[PET-OMat-S (machine-learned potential)] HgZnSe2 (space group P3m1, trigonal), at 4.5 GPa: volume = 25.0 Å³ per atom
[revTPSS] ZrTi3O8 (space group Immm, orthorhombic): volume = 11.2 Å³ per atom
[DFT (PBEsol)] TiNbCN (space group P4/mmm, tetragonal): volume = 10.2 Å³ per atom
[CHGNet 0.3.0 (machine-learned potential)] Ti2Rh3Co3 (space group P-4m2, tetragonal), +0.5% biaxial strain in the (001) plane: volume = 13.2 Å³ per atom
[DFT (PBE)] Os2Al3 (space group I4/mmm): volume = 14.0 Å³ per atom
[DFT (PBEsol)] C49-titanium disilicide, +0.75% biaxial strain in the (001) plane: volume = 14.1 Å³ per atom [experiment: unstrained TiSi2 (Fddd): volume 14.14 Å³/atom (diffraction)]
[PET-MAD-S 1.6 (machine-learned potential)] Ba2YPaO6 (space group Fm-3m), at 10 GPa: volume = 15.9 Å³ per atom
[PW91] hcp Ru (space group P63/mmc): volume = 13.8 Å³ per atom [experiment: volume 13.55 Å³/atom (diffraction)]
[DFT (PBEsol)] InSi2VO8 (space group I-4m2, tetragonal): volume = 10.2 Å³ per atom
[DFT (r2SCAN)] TiTaSiGe (space group Pmm2, orthorhombic): volume = 15.8 Å³ per atom
[DFT (PBEsol)] MgZnO2 (space group Cm, monoclinic), Cm order with 50% unlike pairs: volume = 11.9 Å³ per atom
[EAM (force field)] NiCu3 (space group Cmmm, orthorhombic), -1.2% biaxial strain in the (100) plane: volume = 11.5 Å³ per atom
[DFT-LDA] Mg2SSe (space group Cm, monoclinic): volume = 24.1 Å³ per atom
[SCAN] Ge3SeTe2 (space group C2/m, monoclinic): volume = 24.8 Å³ per atom
[DFT (PBEsol)] Sc3GaN4 (space group Pmmm): volume = 10.8 Å³ per atom
[DFT (PBE)] cubic SrMoO3 (space group Pm-3m): volume = 12.8 Å³ per atom
[TPSS] BaSrZr2O6 (space group P4/mmm, tetragonal), +2.4% uniaxial strain along [001]: volume = 14.9 Å³ per atom
[DFT (PBE)] TiVSi4 (space group F222), -1% biaxial strain in the (100) plane: volume = 13.3 Å³ per atom
[GFN1-xTB (tight binding)] In6P5As (space group Pmm2, orthorhombic): volume = 26.8 Å³ per atom
[PET-OMat-S (machine-learned potential)] Fe3TeO6 (space group R3, rhombohedral): volume = 11.8 Å³ per atom
[DFT (PBEsol)] PtLi (space group Pm-3m, cubic): volume = 12.5 Å³ per atom [experiment: PtLi (P-6m2): volume 13.62 Å³/atom (diffraction)]
[DFT (r2SCAN)] ThTi2O6 (space group C2/c), -1% uniaxial strain along [010]: volume = 12.1 Å³ per atom [experiment: unstrained ThTi2O6 (C2/c): volume 12.07 Å³/atom (diffraction)]
[DFT (PBE)] rock-salt yttrium arsenide: volume = 24.7 Å³ per atom [experiment: volume 24.21 Å³/atom (diffraction)]
[revPBE+D3(BJ)] hcp lanthanum (space group P63/mmc, hexagonal), -1.6% biaxial strain in the (0001) plane: volume = 35.7 Å³ per atom [experiment: unstrained La (Fm-3m): volume 37.03 Å³/atom (diffraction)]
[DFT (PBEsol)] double perovskite Ba2FeWO6 (space group Fm-3m, cubic): volume = 13.1 Å³ per atom [experiment: volume 13.46 Å³/atom (diffraction)]
[CHGNet 0.3.0 (machine-learned potential)] CdMnTe2 (space group Cm), +1.5% biaxial strain in the (001) plane: volume = 34.4 Å³ per atom
[DFT (r2SCAN)] rock-salt cesium fluoride (space group Fm-3m, cubic), +2% biaxial strain in the (001) plane: volume = 28.0 Å³ per atom [experiment: unstrained CsF (Fm-3m): volume 27.11 Å³/atom (diffraction)]
[DFT (PBEsol)] In3AlAs4 (space group R3m, rhombohedral), -1.5% biaxial strain in the (0001) plane: volume = 26.7 Å³ per atom
[PET-OMat-S (machine-learned potential)] HfSi2N4 (space group Pm, monoclinic), -1% uniaxial strain along [010]: volume = 12.2 Å³ per atom
[PBE+D3(BJ)] W2S3Te (space group P3m1, trigonal): volume = 18.9 Å³ per atom
[DFT (PBEsol)] SrCaRu2O6 (space group Imm2, orthorhombic): volume = 11.6 Å³ per atom
[DFT (PBEsol)] Pb2ZrSnO6 (space group Amm2, orthorhombic), +1% biaxial strain in the (001) plane: volume = 14.2 Å³ per atom